{"formula": "monoclinic TlAsF4", "sg": "C2", "xc": "r2SCAN", "effective mass of electrons [m₀]": 1.29}
{"formula": "rhombohedral zinc metasilicate", "sg": "R3c", "experiment": "ZnSiO3 (C2/c): volume 11.05 Å³/atom (diffraction)", "xc": "mBEEF", "average volume per atom [Å^3/atom]": 8.4}